{"compound": "GaGeMn2", "space_group": "I4mm", "method": "r2SCAN", "average volume per atom [Å^3/atom]": 15.8}
{"compound": "S3SeTe2Zr3", "space_group": "Cm", "system": "biaxially strained by +3% in the (001) plane", "method": "HSE06+D3(BJ)", "calculated energy gap [eV]": 0.66}
{"compound": "O7Si2SrTi", "space_group": "Cmcm", "method": "PBEsol", "lowest zone-center optical phonon frequency (negative if imaginary) [cm^-1]": 64.26, "average electronic part of the relative permittivity": 3.307, "polarization-averaged long-wavelength refractive index": 1.818}
{"compound": "Ba2SnSbO6", "space_group": "Fm-3m", "method": "r2SCAN", "theoretical density [g cm⁻³]": 6.901, "average nearest-neighbor distance [angstrom]": 2.256, "lattice parameter along the a axis [angstrom]": 8.379, "mean Sb-site bond distance (CN = 6) [angstrom]": 2.075}
{"compound": "C2SiW", "space_group": "Pmc2_1", "method": "HSE06", "remark": "doubtful: it includes the strain energy of another functional's geometry", "ΔEf [eV/atom]": 0.39}
{"compound": "Co2P2Ti", "space_group": "P-3m1", "method": "r2SCAN", "theoretical density [g cm⁻³]": 5.901, "average nearest-neighbor distance [angstrom]": 2.230, "lattice parameter along the a axis [angstrom]": 3.592, "c-axis length [angstrom]": 5.733, "mean Ti-site bond distance (CN = 6) [angstrom]": 2.550}
{"compound": "Ca2SSe2Sn", "space_group": "Imm2", "system": "biaxially strained by +0.75% in the (001) plane", "method": "PBEsol", "remark": "doubtful", "average electronic part of the relative permittivity": 10.21, "polarization-averaged long-wavelength refractive index": 3.196}
{"compound": "Fe5W", "space_group": "P-62m", "system": "same cell size and shape as WNi5", "method": "r2SCAN", "density of states N(E) averaged over approximately EF ± 0.2 eV [states/eV per atom]": 1.051, "spin polarization near the Fermi level [%]": -38.73, "largest atomic spin magnetic moment [μB]": 2.346}
{"compound": "C2CdSnTi4", "space_group": "P-6m2", "method": "PBEsol", "elastic stiffness c33 [GPa]": 252.3, "elastic stiffness c44 [GPa]": 72.94, "Poisson's ratio (Voigt–Reuss–Hill average)": 0.231, "aggregate compressional wave velocity VP [km/s]": 6.355, "polycrystalline shear wave velocity [km/s]": 3.758, "Debye temperature derived from elastic moduli [K]": 507.7}
{"compound": "BaCoP2Pt", "space_group": "I-4m2", "method": "PBEsol", "polycrystalline shear wave velocity [km/s]": 2.333, "Debye temperature derived from elastic moduli [K]": 291.6}
{"compound": "HgSeSnTe", "space_group": "Pmc2_1", "method": "optB88-vdW", "lowest zone-center optical phonon frequency (negative if imaginary) [cm^-1]": 21.30}
{"compound": "AsBiHgSn", "space_group": "I2_12_12_1", "method": "rSCAN", "density of states N(E) averaged over approximately EF ± 0.4 eV [states/eV per atom]": 0.184}
{"compound": "Ba2CdO6Ru", "space_group": "C2/m", "method": "r2SCAN", "theoretical density [g cm⁻³]": 6.772, "average nearest-neighbor distance [angstrom]": 2.123, "lattice parameter along the a axis [angstrom]": 10.17, "cell length b [angstrom]": 5.865, "c-axis length [angstrom]": 5.890, "angle between the a and c axes of the conventional cell [degrees]": 125.3}
{"compound": "AlAsBi2Ga3P", "space_group": "Pmm2", "method": "BEEF-vdW", "mixing enthalpy with respect to Pmm2 Ga3AlPAs3 and Pmm2 Ga3AlPBi3 [meV atom⁻¹]": 57.05}
{"compound": "Ga3Ir2Pd", "space_group": "P4/mmm", "method": "r2SCAN+SOC", "average volume per atom [Å^3/atom]": 14.1}
{"compound": "Cd3S2Se4Zn3", "space_group": "P3m1", "method": "Stillinger-Weber (force field)", "average volume per atom [Å^3/atom]": 24.2}
{"compound": "Ni2Si2Zr", "space_group": "I4/mmm", "system": "biaxially strained by +2.4% in the (001) plane", "method": "TM", "average volume per atom [Å^3/atom]": 13.7, "observed": "unstrained Ni2Si2Zr (I4/mmm): volume = 13.61 Å³/atom (diffraction)"}
{"compound": "Zr5Si", "space_group": "R32", "method": "PBEsol", "remark": "without LO-TO splitting", "highest phonon wavenumber at q = 0 (without LO–TO splitting) [cm^-1]": 320}
{"compound": "BSiPN4", "space_group": "R3", "system": "+4.5% biaxial strain in the (10-10) plane", "method": "r2SCAN", "remark": "without LO-TO splitting", "highest phonon wavenumber at q = 0 (without LO–TO splitting) [cm^-1]": 1216}
{"compound": "LaO8Ta2Y", "space_group": "P2", "method": "SevenNet-0+D3(BJ) (machine-learned potential)", "bulk modulus [GPa]": 132}
{"compound": "Ge2Ta2VZr", "space_group": "I4mm", "method": "r2SCAN-L", "ΔEf [eV/atom]": -0.33}
{"compound": "GaIn5S3Se3", "space_group": "P3m1", "method": "PET-OMAD-S+D3(BJ) (machine-learned potential)", "average volume per atom [Å^3/atom]": 25.2}
{"compound": "Se4WZn", "space_group": "C2/c", "system": "under an applied pressure of 1.5 GPa", "method": "HSE06", "remark": "doubtful: the average over energy may be far from the value at the Fermi level itself, and can even change the other way", "density of states N(E) averaged over approximately EF ± 0.4 eV [states/eV per atom]": 0.192}
{"compound": "CsF6KP", "space_group": "P3m1", "method": "SevenNet-0 (machine-learned potential)", "ΔEf [eV/atom]": -2.63}